Calculated properties

Formula; Symmetry; System; Functional; Remark; Result; measured
Al3OsU2; P6_3/mmc; -; mBEEF; doubtful; cell volume per atom 17.5 Å3/atom; -
LaGa6Al; P4/mmm; Sn substituting for Ga (next to 2 Al and 3 Ga), 1 in 24; SOGGA; -; density of states N(E) averaged over approximately EF ± 0.4 eV 0.356 states/eV per atom; -
CdBeGeO4; I-4; aluminum dopant on a beryllium site (AlBe), 1 in every 5 substituted; TASK; -; "computed widest gap in the density of states around EF 3.946 eV; computed HOMO-LUMO gap 0.000 eV"; -
V3C2Si; P6_3/mmc; arsenic dopant on a silicon site (As_Si), 1 in every 8 substituted; r2SCAN+SOC; -; density of states N(E) averaged over approximately EF ± 0.4 eV 0.676 states/eV per atom; -
MnFeB2; Amm2; (010) surface, 8.7 Å film; HSE06; doubtful: it includes the strain energy of another functional's geometry; surface energy 3.04 J m⁻²; -
Y3Cu2Ga9; C2/m; -; HISS; -; density of states N(E) averaged over approximately EF ± 0.4 eV 0.283 states/eV per atom; -
ordered In0.375Ga0.125Al0.5P; Pm; neutral vacancy on the phosphorus sublattice (VP) (site 3 of 8), relative to the pure elements, supercell of 32 atoms; PBEsol; doubtful; formation enthalpy 2.95 eV; -
Bi2SSe2; C2/m; -; rVV10; -; cell volume per atom 28.8 Å3/atom; -
ScZrS; P4/nmm; Sb substituting for Sc, 1 in 8; mBEEF; -; density of states N(E) averaged over approximately EF ± 0.4 eV 0.628 states/eV per atom; -
MnS2; R-3m; sheet, 2 layers; LDA; -; vacuum work function 6.02 eV; -
ordered Cs1.5K0.5S; P-4m2; selenium dopant on a sulfur site (SeS), 1 in every 8 substituted; MACE-MPA-0+D3(BJ) (machine-learned potential); -; substitution energy 0.02 eV; -
CoPt6Ni5; P4/mmm; neutral Pt-on-Ni antisite (site 2 of 3), 48-atom cell; r²SCAN; -; "avg. 1NN radial relaxation around the defect (+ outward, − inward) 0.043 Å; maximum atomic displacement in the host lattice 0.079 Å"; -
KZn2BO3Br2; R32; -; DD-r2SCANH; -; "computed widest gap in the density of states around EF 7.469 eV; computed HOMO-LUMO gap 7.469 eV"; optical gap 6.01 eV (UV absorption edge)
InSb4Te7; P-3m1; neutral B interstitial, 36-atom cell, from the pure elements; HSE06+D3(BJ); doubtful: it includes the strain energy of another functional's geometry; formation enthalpy 1.86 eV; -
TiSTe; R-3m; nanosheet, 2 ML; HSE06+D3(BJ); -; density of states N(E) averaged over approximately EF ± 0.2 eV 0.286 states/eV per atom; -
Pd2LuSi2; I4/mmm; neutral vacancy on the silicon sublattice (VSi), relative to the pure elements, supercell of 25 atoms; PBEsol; -; formation enthalpy 2.24 eV; -